1. Sc3AlN4 (space group R-3m): LAK electron band mass 0.34 m0
2. PbGe (space group F4̄3m, #216): r2SCAN+rVV10 electronic density of states near the Fermi level (within about 0.2 eV) 0.139 states/eV per atom
3. Sr2InPO6 (space group Fm-3m): DFT-PBEsol heat of formation -2.36 eV per atom
4. cadmium oxide (CdO) (space group Fm3̄m, #225): CHGNet 0.3.0 (machine-learned potential) atomic volume 13.6 Å3/atom; vs expt.: volume 12.95 Å³/atom (diffraction)
5. kesterite Cu₂HgSnS₄: DFT-PBE calculated density 5.422 g/cm3, mean nearest-neighbour (NN) spacing 2.372 Å, lattice parameter a 5.593 Å, c-axis length 11.25 Å, average distance from the Hg site to its 4 nearest neighbors 2.594 Å; vs expt.: Cu2HgSnS4 (tetragonal, I-42m): density 5.66 g/cm³ (calculated from X-ray cell)
6. ZrTi₂MoSi₈ (space group C222, #21), uniaxial strain ∥ [001]: -3.6%, transverse dimensions constant: rev-vdW-DF2 computed band gap 0.00 eV
7. Hf2Pd (space group I4/mmm): DFT-PBEsol electronic density of states near the Fermi level (within about 0.2 eV) 0.639 states/eV per atom, mean carrier speed at the Fermi energy 4.576 10⁵ m/s
8. HfZr₂Ti₂N₅ (space group R3̄m, #166), uniaxial [0001] strain of +2%: MS2 electronic density of states near the Fermi level (within about 0.2 eV) 0.352 states/eV per atom